DFT results

| Formula | Symmetry | System | Method | Remark | Result | expt. |
|---|---|---|---|---|---|---|
| Cr3 Ir1 | Pm-3n, cubic | - | HSE06+D3 | - | cell parameter a 4.773 Å | a = 4.685 Å (diffraction) |
| orthorhombic YF3 | Pnma, orthorhombic | - | PBE+D3 | - | E_form -4.17 eV/atom | formation enthalpy = -1718 kJ/mol, or -4.452 eV per atom (at 298 K) |
| SrGa2S4 | Fddd | - | revTPSS | - | calculated Eg 3.08 eV | band gap = 3.93 eV (orthorhombic layered, powder, UV-vis-NIR diffuse reflectance) |
| zincblende InAs | - | - | HSE | - | shear modulus of a randomly oriented polycrystal 29.9 GPa; polycrystalline elastic modulus E 76.4 GPa; isotropic Poisson's ratio 0.279; second-order elastic constant C11 83.9 GPa; second-order elastic constant C12 44.4 GPa; second-order elastic constant C13 44.4 GPa | shear modulus = 28 GPa, Young's modulus = 74 GPa, Poisson's ratio = 0.3, C11 = 83.29 GPa (zinc blende, 300 K), C12 = 45.26 GPa (zincblende, 298 K, n-type, ultrasound) |
| Bi2I4O13 | P212121 | on the r2SCAN structure | r2SCANh | - | calculated Eg^dir 4.35 eV | - |
| CuP2 | P21/c | - | RPBE | - | average volume per atom 16.8 Å³ per atom | volume = 16.14 Å³/atom (diffraction) |
| beryllonite (NaBePO4) | P21/c | - | GGA-PBEsol | - | high-frequency relative permittivity 2.56 | - |
| eulytine (Bi4Si3O12) | - | - | revTPSS | - | second-order elastic constant C33 138 GPa; second-order elastic constant C44 50.6 GPa; second-order elastic constant C66 50.6 GPa | - |
| Bi1 Cu1 O1 Se1 | P4/nmm, tetragonal | - | HSE | - | cell parameter a 3.916 Å; cell parameter along the c axis 9.014 Å | a = 3.93, c = 8.932 Å (293 K, neutron powder diffraction) |
| PbVO2(SeO3)F | Pbca | - | HSE06+D3 | - | calculated Eg^dir 4.09 eV | - |
| B3 Ca4 Gd1 O10 | Cm, monoclinic | - | vdW-DF2 | - | second-order elastic constant C33 154 GPa; second-order elastic constant C44 30.3 GPa; second-order elastic constant C66 51.0 GPa | - |
| Mn15 Si26 | I-42d, tetragonal | - | revPBE | - | E_form -0.39 eV/atom | - |
| rhombohedral PrAlO3 | - | - | HSE06+D3 | - | shear modulus of a randomly oriented polycrystal 126 GPa; polycrystalline elastic modulus E 317 GPa; isotropic Poisson's ratio 0.256; second-order elastic constant C11 382 GPa; second-order elastic constant C12 151 GPa; second-order elastic constant C13 109 GPa | - |
| hcp CrH | - | - | BEEF-vdW | - | E_form 0.10 eV/atom | formation enthalpy = -6 kJ/mol (298 to 423 K) |
| zincblende InP | F-43m, cubic | - | r²SCAN | without LO-TO splitting | maximum zone-center phonon frequency (no LO-TO splitting) 296 cm⁻¹ | highest zone-centre phonon = 305 cm⁻¹ (zinc blende, single crystal, 300 K, Raman scattering) |
| Hg2 Pt1 | P4/mmm, tetragonal | - | r2SCAN+D3 | - | average volume per atom 22.0 Å³ per atom | volume = 21.33 Å³/atom (diffraction) |
| B6 Ba1 | Pm-3m, cubic | - | r2SCAN+D4 | - | cell parameter a 4.256 Å | a = 4.276 Å |
| zabuyelite (Li2CO3) | C2/c, monoclinic | - | r2SCAN+D4 | - | ε(0) 5.3 | static permittivity = 4.9 (291 K, at 0.2 MHz) |
| gupeiite (Fe3Si) | - | - | vdW-DF-cx | - | magnetic moment 1.23 μB per atom | net moment = 1.2 μB/atom (roughly) |
| Hg1 In2 S4 | Fd-3m, cubic | - | PBE+D3 | - | E_form -0.52 eV/atom | - |
| rock-salt SnTe | Fm-3m | - | BEEF-vdW | - | shear modulus of a randomly oriented polycrystal 25.7 GPa; polycrystalline elastic modulus E 62.4 GPa; isotropic Poisson's ratio 0.216; second-order elastic constant C11 104 GPa; second-order elastic constant C12 3.1 GPa; second-order elastic constant C13 3.1 GPa | shear modulus = 20.8 GPa (isotropic average of measured elastic constants), Young's modulus = 51.2 GPa (ultrasonic pulse echo), Poisson's ratio = 0.267 (isotropic average of measured elastic constants), C11 = 109.3 GPa (298 K), C12 = 2.1 GPa (cubic, 293 K) |
| Ga1 S9 Sb1 Sm4 | Aea2, orthorhombic | - | BEEF-vdW | - | cell parameter a 13.805 Å; cell parameter along the b axis 14.208 Å; cell parameter along the c axis 14.418 Å | a = 13.64, b = 13.983, c = 14.166 Å (293 K, diffraction, on the paper's own axes) |
| rocksalt NaBr | - | - | GGA-PBEsol | - | cell parameter a 5.927 Å | a = 5.97 Å (298 K) |
| hausmannite (Mn3O4) | - | - | SCAN | - | Mn spin moment 3.91 μB | ordered moment = 4.2 μB (give or take 0.1, for Mn²⁺ on the tetrahedral site, the largest, at 10 K, by neutron diffraction, on a powder of the natural mineral) |
| rutile CrO2 | P42/mnm, tetragonal | - | RPBE | - | E_form -1.74 eV/atom | formation enthalpy = -598 kJ/mol (298 K) |
| C15 GdRh2 | - | - | r2SCANh | - | Gd spin moment 7.17 μB | - |
| pyrochlore Y2Ti2O7 | Fd-3m, cubic | - | revPBE+D3 | - | cell parameter a 10.095 Å | a = 10.09 Å (pyrochlore, X-ray diffraction) |
| Cd1 Ge2 Na2 Se6 | Cc, monoclinic | at the r2SCAN+rVV10 geometry | DD-RSH-CAM with spin-orbit coupling | - | calculated Eg^dir 3.06 eV | - |
| CdI2-type CoBr2 | - | - | rVV10 | - | E_form -0.31 eV/atom | formation enthalpy = -220.9 kJ/mol (C6, 298 K) |
| elpasolite Cs2AgBiBr6 | - | - | HSEsol | - | shear modulus of a randomly oriented polycrystal 9.55 GPa; polycrystalline elastic modulus E 25.5 GPa; isotropic Poisson's ratio 0.336; second-order elastic constant C11 44.5 GPa; second-order elastic constant C12 16.8 GPa; second-order elastic constant C13 16.8 GPa | Young's modulus = 22.6 GPa, C11 = 44.5 GPa (by inelastic x-ray scattering, on a single crystal), C12 = 19.4 GPa (single crystal, 293 K, Brillouin light scattering) |
| Ce1 In5 Rh1 | P4/mmm, tetragonal | - | HSE | in its own antiferromagnetic order | magnetic moment 0.00 μB per atom | - |
| Ba5Nb4O15 | P-3m1 | on the r2SCAN+D4 structure | r²SCAN | of the electrons alone, at long wavelengths | RI 2.16; linear birefringence 0.130 | - |